Computed values

Au5Zn [P-62m] was studied in DFT-r2SCAN, where its lattice constant a equals 4.981 Å, its lattice constant c equals 4.755 Å, its density ρ equals 17.07 g/cm³ and its average nearest-neighbor distance equals 2.848 Å. CClN [I4mm] (external pressure of 3 GPa) was studied in HSE06+D3, where its lattice constant a equals 4.561 Å, its lattice constant c equals 5.485 Å, its density ρ equals 1.789 g/cm³, its average nearest-neighbor distance equals 1.302 Å, its min. Cl–1NN distance equals 1.595 Å and its maximum first-shell bond length around chlorine equals 1.595 Å. Within DFT-HSE06, Al2PSb [Fdd2] (I-42d order) is found to have a lattice constant a of 8.231 Å, a unit-cell parameter b of 8.232 Å, a lattice constant c of 11.55 Å, a density ρ of 3.510 g/cm³ and an average nearest-neighbor distance of 2.456 Å. MnP-type vanadium(II) sulfide was studied in DFT-r2SCAN, where its lattice constant a equals 5.845 Å, its unit-cell parameter b equals 3.209 Å, its lattice constant c equals 5.764 Å, its density ρ equals 5.099 g/cm³, its average nearest-neighbor distance equals 2.323 Å and its min. V–1NN distance equals 2.323 Å. Experimentally, it has a = 5.854, b = 3.31, c = 5.825 Å (diffraction, on the paper's own axes). Experimentally, VS (phase not stated) has a density of 4.89 g/cm³ (specific gravity). Within DFT-r2SCAN, ordered Ba0.5Sr0.25Ca0.25S [P2/m] is found to have a lattice constant a of 7.523 Å, a unit-cell parameter b of 4.344 Å, a lattice constant c of 7.558 Å, a density ρ of 3.781 g/cm³, an average nearest-neighbor distance of 3.023 Å and a cell angle beta (conventional cell) of 109.4 °. AuLi2 [Immm] was studied in DFT-r2SCAN (remark: doubtful), where its lattice constant a equals 2.788 Å, its unit-cell parameter b equals 3.949 Å, its lattice constant c equals 8.154 Å, its average nearest-neighbor distance equals 2.653 Å and its smallest separation between any gold atom and another atom equals 2.746 Å. CuHg2GaSe3S [Cm] (Cm order with 67% unlike pairs) was studied in DFT-r2SCAN, where its lattice constant a equals 8.123 Å, its unit-cell parameter b equals 8.181 Å, its lattice constant c equals 7.180 Å, its density ρ equals 6.767 g/cm³ and its average nearest-neighbor distance equals 2.422 Å. Within DFT-r2SCAN, In5SnSb2AsTe [P1] (biaxially strained by +1% in the (001) plane) is found to have a lattice constant a of 6.568 Å, a unit-cell parameter b of 8.031 Å, a lattice constant c of 7.906 Å, a density ρ of 5.452 g/cm³, an average nearest-neighbor distance of 2.761 Å and a min. Sb–1NN distance of 2.841 Å. Within DFT-r2SCAN, NbIrCo2 [Amm2] (uniaxial [010] strain of -1%) is found to have a lattice constant a of 4.235 Å, a unit-cell parameter b of 5.292 Å, a lattice constant c of 9.197 Å, a density ρ of 12.99 g/cm³, an average nearest-neighbor distance of 2.550 Å and a min. Co–1NN distance of 2.510 Å. MnFe2MgN [P4/mmm] (biaxially strained by -1% in the (001) plane) was studied in DFT-PBEsol, where its lattice constant a equals 3.744 Å, its lattice constant c equals 3.761 Å, its density ρ equals 6.453 g/cm³, its average nearest-neighbor distance equals 2.029 Å, its min. Mg–1NN distance equals 2.648 Å and its maximum first-shell bond length around magnesium equals 2.654 Å. Within HSE06+D3, C6H10INPbS2 [P-1] is found to have a lattice constant a of 4.520 Å, a unit-cell parameter b of 11.39 Å, a lattice constant c of 11.45 Å, a density ρ of 3.061 g/cm³ and an average nearest-neighbor distance of 1.347 Å. YAsTe [Pnma] was studied in DFT-r2SCAN, where its lattice constant a equals 18.40 Å, its unit-cell parameter b equals 4.052 Å, its lattice constant c equals 4.130 Å, its density ρ equals 6.286 g/cm³, its average nearest-neighbor distance equals 2.897 Å and its min. Y–1NN distance equals 3.017 Å. Within DFT-PBEsol, Zn2Ni12CuAg [Cmmm] (biaxially strained by -0.75% in the (001) plane) is found to have a lattice constant a of 6.943 Å, a unit-cell parameter b of 10.03 Å, a lattice constant c of 5.060 Å, a density ρ of 9.488 g/cm³, an average nearest-neighbor distance of 2.428 Å and a min. Ni–1NN distance of 2.395 Å. A 2D sheet of WMo2S6 was studied in DFT-HSE06, where its lattice constant a equals 5.463 Å, its average nearest-neighbor distance equals 2.391 Å, its vertical height h between the lowest and highest atoms equals 3.100 Å, its min. Mo–1NN distance equals 2.392 Å and its maximum first-shell bond length around molybdenum equals 2.392 Å. calcium ferrite-type CaAl2O4 [Pnma] (external pressure of 8 GPa) was studied in DFT-r2SCAN, where its lattice constant a equals 8.796 Å, its unit-cell parameter b equals 2.836 Å, its lattice constant c equals 10.20 Å, its density ρ equals 4.124 g/cm³, its average nearest-neighbor distance equals 1.952 Å and its min. O–1NN distance equals 1.872 Å. Measurements on CaAl2O4 (Pnma) find a = 8.92, b = 2.871, c = 10.316 Å (powder, X-ray diffraction, on the paper's own axes). Measurements on CaAl2O4 (monoclinic, P21/c) at ambient pressure find a density of 2.98 g/cm³ (298 K). Within DFT-r2SCAN, Ru6In5Sn [Cmmm] is found to have a lattice constant a of 4.533 Å, a unit-cell parameter b of 13.61 Å, a lattice constant c of 6.410 Å, a density ρ of 10.91 g/cm³, an average nearest-neighbor distance of 2.755 Å and a min. Sn–1NN distance of 2.742 Å. Within DFT-r2SCAN, In2SnS [I-42d] (+4.5% biaxial strain in the (001) plane) is found to have a lattice constant a of 6.515 Å, a lattice constant c of 12.12 Å, a density ρ of 4.914 g/cm³, an average nearest-neighbor distance of 2.727 Å, a min. Sn–1NN distance of 2.818 Å and a maximum first-shell bond length around tin of 2.818 Å. ordered Hf0.25Zr0.25Ti0.5NbGe [Amm2] (uniaxial [100] strain of -1%) was studied in DFT-r2SCAN, where its lattice constant a equals 5.336 Å, its unit-cell parameter b equals 5.404 Å, its lattice constant c equals 14.65 Å, its density ρ equals 8.077 g/cm³, its average nearest-neighbor distance equals 2.691 Å and its min. Ge–1NN distance equals 2.685 Å. BeCu2SiSe4 [Fmm2] was studied in DFT-r2SCAN, where its lattice constant a equals 7.511 Å, its unit-cell parameter b equals 7.514 Å, its lattice constant c equals 11.18 Å, its density ρ equals 5.052 g/cm³ and its average nearest-neighbor distance equals 2.312 Å. Within DFT-PBEsol, ZrIrNiSn [R3m] (uniaxial [11-20] strain of -1.2%) is found to have a lattice constant a of 4.575 Å, a lattice constant c of 11.01 Å, a density ρ of 11.69 g/cm³, an average nearest-neighbor distance of 2.668 Å, a maximum first-shell bond length around zirconium of 3.230 Å and a mean lateral strain ε_lat of 0.792 %. Within DFT-r2SCAN, NbW2Pt2Al4 [C222] (external pressure of 8 GPa) is found to have a lattice constant a of 4.706 Å, a unit-cell parameter b of 8.382 Å, a lattice constant c of 6.825 Å, a density ρ of 11.82 g/cm³, an average nearest-neighbor distance of 2.607 Å and a min. Al–1NN distance of 2.569 Å. Within DFT-r2SCAN, LuPdAl [Pnma] is found to have a lattice constant a of 6.748 Å, a unit-cell parameter b of 4.369 Å, a lattice constant c of 7.670 Å, a density ρ of 9.058 g/cm³, an average nearest-neighbor distance of 2.653 Å and a min. Pd–1NN distance of 2.575 Å. C10H14O4Pt [P-1] was studied in r2SCAN+rVV10, where its lattice constant a equals 5.701 Å, its unit-cell parameter b equals 6.783 Å, its lattice constant c equals 7.897 Å, its density ρ equals 2.502 g/cm³, its average nearest-neighbor distance equals 1.173 Å and its min. C–1NN distance equals 1.082 Å. When it is measured, a = 5.724, b = 7.075, c = 7.942 Å (single crystal, 200 K, single-crystal X-ray diffraction, on the paper's own axes). Sc4IrCu2Zn [R-3m] was studied in DFT-r2SCAN, where its lattice constant a equals 4.600 Å, its lattice constant c equals 22.59 Å, its density ρ equals 6.795 g/cm³ and its average nearest-neighbor distance equals 2.776 Å.